Computed values

rev-vdW-DF2 predicts that CdI2-type IrTe2 has a density of states within about 0.2 eV of the Fermi level of 0.665 states/eV per atom and a mean Fermi velocity of 5.024 10⁵ m/s.
PBEsol gives Pb2Si6CGe7 (space group P3m1) (at 1.5 GPa) a volume of 21.4 Å³/atom.
LDA predicts that Sn3ZnO4 (space group P4mm) has a hole mass (harmonic mean over directions) of 0.971 m_e.
LDA gives Cr2Ca2O5 (space group Pbam) (remark: not the ground state) a net magnetic moment of 0.66 μB/atom.
MS2 predicts that rock-salt LaAs (space group Fm-3m) (remark: doubtful) has a density of states within about 0.2 eV of the Fermi level of 0.069 states/eV per atom.
r²SCAN+D3(BJ) predicts that MoReS2Se2 (space group P-6m2) has a lattice constant a of 3.292 Å, a lattice constant c of 12.43 Å, a density of 7.180 g/cm³ and a mean distance to the nearest neighbour of 2.455 Å.
WC gives Ti2HfBa3O9 (space group Amm2) (remark: doubtful: it includes the strain energy of another functional's geometry) a formation energy of -3.30 eV/atom.
LDA predicts that PbSe (space group I4/mmm) has a volume of 27.7 Å³/atom. Experiment gives PbSe (Fm-3m) a volume of 28.45 Å³/atom (120 K, diffraction).